LDA gives ScAgSe2 [P-3m1] ((0001) in-plane biaxial strain of -0.75%) (remark: doubtful: the gap is so narrow that the bands may be inverted) a mh* (harmonic average over directions) of 0.229 m0.
revPBE predicts that CaCd2P2 [P-3m1] has a mh* (harmonic average over directions) of 0.198 m0.
r2SCAN predicts that RbLiSe [P4/nmm] has a mh* (harmonic average over directions) of 0.949 m0.
PBEsol+D3 gives Zn3STe2 [I-4m2] a mh* (harmonic average over directions) of 0.240 m0, an arithmetic mean of the Voigt and Reuss shear moduli of 24.09 GPa, an isotropic Young's modulus in the Voigt–Reuss–Hill (VRH) scheme of 65.11 GPa, a stiffness matrix element C11 of 109.3 GPa and a stiffness matrix element C12 of 44.04 GPa.
PBE gives zinc monoxide (ZnO) ((0001) in-plane biaxial strain of -0.75%) a mh* (harmonic average over directions) of 0.438 m0. Experiment gives unstrained ZnO (P63mc) a hole mass of 0.59 m_e (overall value).
GLLB-SC gives CaMg2Bi2 [P-3m1] a mh* (harmonic average over directions) of 0.165 m0. In experiments on it, the hole mass is 0.46 m_e (single crystal, density-of-states mass from room-temperature Seebeck and Hall data).
WC gives YNiSb [F-43m] a mh* (harmonic average over directions) of 0.256 m0.
PBEsol gives antifluorite dirubidium sulfide (remark: doubtful) a mh* (harmonic average over directions) of 2.480 m0.
PBEsol gives rock-salt lithium chloride ((001) in-plane biaxial strain of +1.2%) (remark: doubtful) a mh* (harmonic average over directions) of 1.109 m0.
MS2 predicts that MgZnSSe [P3m1] has a mh* (harmonic average over directions) of 0.575 m0.
r2SCAN+D3(BJ) predicts that w-boron nitride has a mh* (harmonic average over directions) of 0.667 m0.
r2SCAN predicts that zinc-blende carborundum (sheared by +1.8% between the [001] and [110] axes) has a mh* (harmonic average over directions) of 0.484 m0. In the lab, unstrained SiC (3C, F-43m) shows a hole mass of 0.45 m_e.
PBEsol gives CsNa3F4 [Pm-3m] (remark: doubtful) a mh* (harmonic average over directions) of 0.997 m0.
LDA (VWN) predicts that BaAlGeH [P3m1] ((0001) in-plane biaxial strain of +2%) has a mh* (harmonic average over directions) of 0.511 m0.
PBEsol gives muriate of potash (KCl) (P = 4 GPa) a mh* (harmonic average over directions) of 1.290 m0, an arithmetic mean of the Voigt and Reuss shear moduli of 12.46 GPa, an isotropic Young's modulus in the Voigt–Reuss–Hill (VRH) scheme of 33.59 GPa, a stiffness matrix element C11 of 89.82 GPa and a stiffness matrix element C12 of 10.54 GPa. As measured, KCl (Fm-3m) at ambient pressure has a shear modulus of 9.9 GPa (single crystal, geometric mean [C44(C11-C12)/2]^1/2 from single-crystal stiffnesses), a Young's modulus of 23 GPa (polycrystal, 298 K) and a C12 of 7.04 GPa (single crystal, 298 K). As measured, KCl (rock-salt, Fm-3m) at ambient pressure has a C11 of 39.8 GPa (single crystal, 293 K).
PBEsol+SOC predicts that tetragonal rutile tin(IV) oxide ((001) in-plane biaxial strain of -0.5%) has a mh* (harmonic average over directions) of 1.372 m0.